1. TiCaS3 (#140): r²SCAN+D3(BJ) (remark: doubtful: it includes the strain energy of another functional's geometry) ΔE_f -1.84 eV/atom
2. VZrSb (#139): r²SCAN+D3(BJ)-ATM ΔE_f -0.56 eV/atom
3. α-MoFeO4: DFT-PBEsol ΔE_f -1.71 eV/atom; vs experiment: formation enthalpy -1060 kJ/mol, or -1.831 eV/atom (298 K, Kubaschewski's thermochemical tables)
4. NiMo9Si6 (#5), neutral vacant Si site (next to 9 Mo and 1 Ni), 32-atom cell: DFT-r2SCAN average outward movement of the atoms coordinating the defect site -0.036 Å, maximum host-atom displacement Δr_max 0.261 Å
5. SrIr2SnSb (P4/nmm), As substituting for Sn, 25% As: optB86b-vdW N(E) within ~0.4 eV of E_F 0.578 states/eV per atom
6. Al3Ru6Ta2Ti (#164), W-on-Ta substitution, 25% W: DFT-HSE06 N(E) within ~0.4 eV of E_F 0.230 states/eV per atom
7. Ti6C3N2 (#12), (110)-oriented surface, 4.3 Å film: DFT-PBEsol N(E) within ~0.2 eV of E_F 0.629 states/eV per atom
8. Ru2BaGe2 (#70), (100)-oriented surface, 6.3 Å film: DFT-HSE06 (remark: doubtful: it includes the strain energy of another functional's geometry) E_surf 1.38 J m⁻²
9. Y2HfN3 (P-3m1): BEEF-vdW N(E) within ~0.2 eV of E_F 0.186 states/eV per atom
10. Cd6S5Te (C2), (100) surface, 12.6 Å film: DFT-r2SCAN ionisation energy 5.94 eV
11. Ruddlesden–Popper Sn2Ba3O7, Nb-on-Sn substitution, 1 in 4: DFT-r2SCAN lattice parameter a 4.164 Å, c-axis lattice parameter 21.48 Å, doped-site bond distance d_avg, averaged over the 6 nearest neighbours 2.059 Å, relative change in mean atomic volume 0.361 %
12. SnTiBa2O6 (#225), P-on-O substitution, 1 in 24: DFT-r2SCAN (remark: doubtful: the run may have ended in a false, metastable or unconverged electronic or spin state) calculated ε(lowest unoccupied) − ε(highest occupied) 0.000 eV